LAK run on NiCu2Al intermetallic (R-3m, No. 166) finished: ΔE_f = 0.02 eV/atom
LDA run on C (R-3m, No. 166), under biaxial strain of +0.8% in the (0001) plane finished: volume = 9.0 Å³/atom [experiment: unstrained C (Fd-3m): volume 5.67 Å³/atom (293 K, diffraction)]
PBEsol run on half-Heusler TiCoSb (F-43m) finished: G_H = 82.16 GPa, aggregate Young's modulus Y (VRH) = 210.2 GPa, elastic stiffness coefficient c11 = 288.6 GPa, elastic stiffness coefficient c12 = 93.40 GPa, elastic stiffness coefficient c44 = 73.22 GPa [experiment: Young's modulus 196 GPa (half-Heusler, polycrystal, spark plasma sintered, PEM)]
PET-OMat-S (machine-learned potential) run on NbCu (P63/mmc) (remark: without LO-TO splitting) finished: maximum zone-center phonon frequency (no LO-TO splitting) = 333 cm⁻¹
PBEsol run on HgS (P63mc), -2% uniaxial strain along [11-20] finished: volume = 25.3 Å³/atom [experiment: unstrained HgS (F-43m): volume 25.05 Å³/atom (diffraction)]
PET-OMAD-S (machine-learned potential) run on Pb5Sn5S6Te4 (Cm), -2.4% biaxial strain in the (100) plane finished: volume = 26.7 Å³/atom
r2SCAN run on IrCu3 intermetallic (Cmmm, No. 65), pressurized to 4 GPa finished: lattice parameter a = 2.669 angstrom, b-axis lattice constant = 4.379 angstrom, c = 8.492 angstrom, crystallographic density D_x = 12.81 g cm⁻³, average nearest-neighbor distance ⟨d_NN⟩ = 2.463 angstrom, minimum distance from Ir to its nearest neighbors = 2.564 angstrom
SevenNet-0 (machine-learned potential) run on NiRu intermetallic (P4/mmm, No. 123) finished: volume = 12.5 Å³/atom
PBEsol run on zinc blende ZnS (F-43m, No. 216), under biaxial strain of -2.4% in the (001) plane finished: calculated band gap = 2.10 eV [experiment: unstrained ZnS (sphalerite, F-43m): band gap 3.54 eV (298 K)]
GFN1-xTB (tight binding) run on Ga4AlAs5 (gallium aluminum arsenide) (R3m, No. 160) finished: volume = 23.6 Å³/atom
LDA run on SnGe3S2Se2 (Imm2) (remark: doubtful: it includes the strain energy of another functional's geometry) finished: ΔE_f = -0.30 eV/atom
PBEsol run on Ba2SrTi3O9 (barium strontium titanium oxide) (Cmmm, No. 65), +2.4% strain along the [100] axis, no transverse cell relaxation finished: electron band mass = 0.57 m₀